GGA-PBEsol gives BaFe2ZrO6 (P4/mmm) a unit-cell parameter a of 3.768 Å, a cell parameter along the c axis of 7.520 Å, a density ρ of 6.784 g/cm^3 and an average distance from each atom to its closest neighbor of 2.019 Å.

DFT-LDA predicts that SnGeS2 (Cm) (+1.5% biaxial strain in the (001) plane) has a unit-cell parameter a of 6.865 Å, a b lattice parameter of 3.931 Å, a cell parameter along the c axis of 6.688 Å, a density ρ of 4.995 g/cm^3, an average distance from each atom to its closest neighbor of 2.603 Å and a longest S bond length in the first coordination shell of 2.948 Å.

GGA-PBE gives Ag2Cu2OS (Cmm2) (-1% uniaxial strain along [100]) a unit-cell parameter a of 6.237 Å, a b lattice parameter of 7.717 Å, a cell parameter along the c axis of 4.761 Å, a density ρ of 5.665 g/cm^3, an average distance from each atom to its closest neighbor of 1.990 Å and a shortest S–neighbor distance in the first coordination shell of 2.119 Å.

r²SCAN predicts that Zn3V2O8 (Cmce) (+2.4% biaxial strain in the (100) plane) has a unit-cell parameter a of 5.926 Å, a b lattice parameter of 11.84 Å, a cell parameter along the c axis of 8.457 Å, a density ρ of 4.768 g/cm^3, an average distance from each atom to its closest neighbor of 1.805 Å and a shortest O–neighbor distance in the first coordination shell of 1.705 Å. As measured, Zn3V2O8 (Cmce) has a = 6.088, b = 11.489, c = 8.28 Å (single crystal, single-crystal X-ray diffraction, on the paper's own axes). As measured, unstrained Zn3V2O8 (Cmce) has a density of 5000 kg/m³.

GGA-PBEsol gives intermetallic WMo2 (P-3m1) (-2.4% uniaxial strain along [0001]) a unit-cell parameter a of 4.473 Å, a cell parameter along the c axis of 2.655 Å, a density ρ of 13.56 g/cm^3, an average distance from each atom to its closest neighbor of 2.655 Å, a shortest W–neighbor distance in the first coordination shell of 2.655 Å and a longest W bond length in the first coordination shell of 2.732 Å.

GGA-PBEsol predicts that Cl6Cs2GeHg (Amm2) has a unit-cell parameter a of 10.46 Å, a b lattice parameter of 7.475 Å, a cell parameter along the c axis of 7.504 Å, a density ρ of 4.254 g/cm^3, an average distance from each atom to its closest neighbor of 2.765 Å and a shortest Cl–neighbor distance in the first coordination shell of 2.393 Å.

r²SCAN gives tantalum tungsten titanium carbide (Ta4WTiC6) (C2/m) (-2.4% biaxial strain in the (100) plane) a unit-cell parameter a of 5.497 Å, a b lattice parameter of 9.170 Å, a cell parameter along the c axis of 5.295 Å, a density ρ of 13.51 g/cm^3, an average distance from each atom to its closest neighbor of 2.178 Å and a shortest W–neighbor distance in the first coordination shell of 2.190 Å.

r²SCAN gives C5Si3Ti2 (R3m) (+1.6% uniaxial strain along [1-100]) a unit-cell parameter a of 3.205 Å, a cell parameter along the c axis of 39.26 Å, a density ρ of 3.457 g/cm^3, an average distance from each atom to its closest neighbor of 1.925 Å, a shortest C–neighbor distance in the first coordination shell of 1.859 Å and a longest C bond length in the first coordination shell of 2.091 Å.